First-principles data

Q: What does evGW0@r2SCAN give for tetragonal lead titanium oxide ((110)-plane biaxial strain: +1%)?
A: The computed smallest direct gap is 4.356 eV.

Task: estimate the sX-LDA result for chalcopyrite magnesium silicon arsenide.
Answer: computed smallest direct gap 1.547 eV
Measurements on MgSiAs2 (I-42d) find a band gap of 1.83 eV.

Q: What does GW (G₀W₀@r2SCAN) give for rhombohedral zinc scandium gallium oxide (Zn2ScGa3O8) (R-3m, No. 166)?
A: The computed smallest direct gap is 4.773 eV.

Q: What does PBEsol+D3(BJ) give for tetragonal GaB2N2P (I-4m2, No. 119)?
A: The computed smallest direct gap is 0.893 eV.

Q: What does HSE give for monoclinic scandium aluminum nitride (ScAlN2) (P2/m, No. 10)?
A: The computed smallest direct gap is 1.906 eV.

Task: estimate the HSE result for orthorhombic Pb2CdSSe2 (Imm2, No. 44).
Answer: computed smallest direct gap 1.634 eV

Q: What does GGA-PBEsol give for Cu2CdGeSSe3 (Cm) (at 1 GPa) (remark: doubtful: the gap is so narrow that the bands may be crossed or inverted)?
A: The computed smallest direct gap is 0.039 eV.

Task: estimate the LDA result for MgTe (F-43m).
Answer: computed smallest direct gap 2.180 eV
As measured, it has a band gap of 3.6 eV.

Q: What does r2SCAN50 give for trigonal In2Ga2S3Se (P3m1, No. 156) (at p = 3 GPa)?
A: The computed smallest direct gap is 4.329 eV.

Q: What does HSE give for trigonal CsScS2O8 (P-3m1, No. 164)?
A: The computed smallest direct gap is 6.261 eV.

Task: estimate the HSE03 result for hexagonal gallium aluminum nitride (GaAl2N3) (P63mc, No. 186) ((0001)-plane biaxial strain: +0.5%).
Answer: computed smallest direct gap 4.309 eV
As measured, GaAl2N3 (alloy, P63mc) has a band gap of 4.87 eV (film, optical transmittance and reflectance).

Q: What does GGA-PBEsol give for tetragonal cadmium scandium selenide (CdSc2Se4) (P-42m, No. 111)?
A: The computed smallest direct gap is 1.905 eV.